Simulation summary

Crystal & Space group & Case & Functional & Remark & Result & measured \\
\hline
Sm2Tc2O7 & Fd-3m & - & r²SCAN & - & cell volume per atom 12.6 Å³ per atom & - \\
Na$_{2}$Ni(SeO$_{4}$)$_{2}$·2H$_{2}$O & P$\bar{1}$ & - & r²SCAN+U+rVV10 & - & theoretical band-gap energy 4.04 eV & - \\
K3MnO4 & I-42m & - & r²SCAN+U & the crystal is unstable & energy cost of O$_{2}$ loss 4.04 eV per molecule & - \\
NaTe$_{4}$ & P$\bar{1}$ & - & r²SCAN+rVV10 & - & density ρ 5.46 g/cm3; energy relative to competing phases 56 meV atom⁻¹; E$_{coh}$ per atom 2.55 eV/atom; electronic density of states at the Fermi level N(E$_{F}$) 0.38 per eV per atom & - \\
NbNBr & R$\bar{3}$m & - & r²SCAN & - & formation enthalpy -1.14 eV/atom & - \\
Na$_{2}$TeI$_{6}$ & C2/m & - & r²SCAN+rVV10 & - & cell volume per atom 38.6 Å³ per atom & - \\
alpha-cesium chloride & Pm$\bar{3}$m & - & r²SCAN & - & density ρ 3.94 g/cm3; energy relative to competing phases -324 meV atom⁻¹; E$_{coh}$ per atom 3.24 eV/atom & density 3.988 g/cm³ (CsCl structure, 298 K, X-ray density, X-ray diffraction), cohesive energy 3.23 eV per atom \\
LiBe(CO3)F & R3 & - & HSE & - & theoretical smallest direct band-gap energy E$_{g}$,dir 8.51 eV & - \\
Rh$_{2}$TaSbO$_{8}$ & Imm2 & - & r²SCAN & - & density ρ 7.86 g/cm3; energy relative to competing phases 0 meV atom⁻¹; E$_{coh}$ per atom 5.42 eV/atom & - \\
Cs$_{2}$K$_{4}$Fe$_{2}$O$_{5}$ & C2/m & - & GGA-PBE & - & max. atomic moment 2.89 μB; saturation magnetization 0.00 T; energetic preference for ferromagnetism over the lowest-lying alternative ordering -156 meV per magnetic atom & - \\
AgCuS & Cmcm & - & r²SCANh & - & formation enthalpy -0.23 eV/atom & - \\
PbCoCl$_{4}$ & I$\bar{4}$2d & - & r²SCAN+U+rVV10 & - & formation enthalpy -1.16 eV/atom & - \\
Na$_{3}$GdH$_{6}$ & P2$_{1}$/c & - & r²SCAN+rVV10 & - & density ρ 2.61 g/cm3; energy relative to competing phases 192 meV atom⁻¹; E$_{coh}$ per atom 2.44 eV/atom & - \\
CuAlCr$_{2}$Te$_{4}$ & I$\bar{4}$ & - & r²SCAN+rVV10 & - & cell volume per atom 28.5 Å³ per atom & - \\
MnInBr3 & Pnma & - & r²SCAN+U+rVV10 & - & formation enthalpy -1.05 eV/atom & - \\
Cl$_{5}$PtRb$_{2}$ & P4/mmm, tetragonal & - & HSEsol & - & theoretical band-gap energy 0.00 eV & - \\
Sc$_{2}$Tl & P6$_{3}$/mmc & - & r²SCAN & - & magnetization M 0.33 μB per atom & - \\
KYGeS4 & P21 & - & HSEsol & - & theoretical smallest direct band-gap energy E$_{g}$,dir 3.50 eV; density ρ 3.13 g/cm3; energy relative to competing phases -24 meV atom⁻¹ & band gap 3.15 eV \\
RbCdAs & P6$_{3}$/mmc & - & HSEsol & - & formation enthalpy -0.45 eV/atom & - \\
rubidium tetrachlorocuprate & Cmce & - & r²SCAN & - & degree of spin polarisation of a current flowing in the best direction 0.0 %; maximum altermagnetic spin splitting 0.00 eV; avg. altermagnetic splitting ΔE$_{avg}$ 0.000 eV; energy of the lowest non-altermagnetic order relative to the lowest altermagnetic order -22.2 meV per magnetic atom & - \\
Eu$_{3}$Cu$_{2}$P$_{3}$ & R$\bar{3}$m & - & r²SCAN & - & density ρ 6.70 g/cm3; energy relative to competing phases -25 meV atom⁻¹; E$_{coh}$ per atom 4.19 eV/atom; electronic density of states at the Fermi level N(E$_{F}$) 0.88 per eV per atom & - \\
Cr(NH$_{3}$)$_{2}$F$_{3}$ & C2/m & - & r²SCAN+rVV10 & - & formation enthalpy -1.37 eV/atom & - \\
NaCa$_{4}$GaO$_{6}$ & C2/m & - & r²SCAN & - & formation enthalpy -2.75 eV/atom & - \\
TaW3 & Fm-3m & - & GGA-PBE & - & magnetization M 0.00 μB per atom & - \\
KCo$_{4}$S$_{4}$ & I4/mmm & - & r²SCAN & - & formation enthalpy -0.54 eV/atom & - \\
CaCd2P2 & P-3m1 & - & r²SCAN & - & magnetization M 0.00 μB per atom & - \\
Mn5Co2Ga & Pmn21 & - & r²SCAN & - & max. atomic moment 3.52 μB; saturation magnetization 0.00 T; spin polarization ratio at the Fermi energy (absolute value) 0.0 %; energetic preference for ferromagnetism over the lowest-lying alternative ordering -102 meV per magnetic atom & - \\
CsCd$_{2}$Se$_{3}$ & P2$_{1}$ & - & r²SCAN+rVV10 & - & theoretical smallest direct band-gap energy E$_{g}$,dir 1.58 eV & - \\
MnNbCl$_{6}$ & P312 & double counting: following, kelvin: 600 & PBEsol+DMFT at 600 K, paramagnetic & - & paramagnetic DFT+DMFT gap 0.0 eV; largest long-lived local moment along one axis in paramagnetic DMFT 4.8 μB; largest DMFT instantaneous local moment m$_{inst}$ along the spin quantisation axis 4.85 μB & - \\
Ag$_{3}$AsSe$_{3}$ & R3c & - & HSE & - & theoretical smallest direct band-gap energy E$_{g}$,dir 1.83 eV & - \\
ordered Rb$_{0.5}$K$_{0.5}$O & Imm2 & - & r²SCAN & - & magnetization M 0.00 μB per atom & - \\
Sr$_{2}$BiH & P4/mmm & - & r²SCAN & - & cell volume per atom 31.5 Å³ per atom & - \\